First-principles data

vdW-DF-cx run on monoclinic bismuth bromide (space group #12) finished: formation enthalpy = -0.72 eV atom⁻¹; vs experimental value: BiBr3 (P21/c): formation enthalpy = -276 kJ/mol (at 298 K)
HSE06 run on BiSeI (space group Pnma) finished: theoretical bandgap energy = 2.10 eV; vs experimental value: optical gap = 1.28 eV (optical absorption)